Simulation summary

Task: estimate the r2SCAN meta-GGA result for BaSr$_2$Cl$_6$ (P$\bar{6}$) (-1.5% biaxial strain in the (0001) plane).
Answer: cell volume per atom 26.3 Å³ per atom

Q: What does PET-OMat-S (machine-learned potential) give for Ti$_2$AgIn (P4mm)?
A: The cell volume per atom is 18.5 Å³ per atom.

Task: estimate the DFT (PBEsol) result for D019 Ti$_3$In (P6$_3$/mmc).
Answer: cell volume per atom 17.4 Å³ per atom

Task: estimate the DFT (PBEsol) result for ZnCr$_2$O$_4$ (zinc chromite) (I4$_1$/amd) (+1.5% biaxial strain in the (001) plane).
Answer: cell volume per atom 10.2 Å³ per atom
When unstrained ZnCr2O4 (Fd-3m) is measured, the volume is 10.32 Å³/atom (298 K, diffraction).

Task: estimate the DFT-LDA result for SnMoS4 (P-6m2) (+3% uniaxial strain along [0001]).
Answer: cell volume per atom 19.2 Å³ per atom

Task: estimate the DFT (PBEsol) result for 4H-carborundum (at 12 GPa, started as P63mc (form 1)).
Answer: cell volume per atom 9.8 Å³ per atom
In experiments on SiC (R3m) at ambient pressure, the volume is 10.33 Å³/atom (diffraction).

Q: What does r2SCAN meta-GGA give for Ta (Im-3m)?
A: The cell volume per atom is 18.1 Å³ per atom.
Experiment gives it a volume of 18.06 Å³/atom (diffraction).

Q: What does DFT (PBE) give for TlInP2 (R3m) (+1% biaxial strain in the (11-20) plane)?
A: The cell volume per atom is 27.9 Å³ per atom.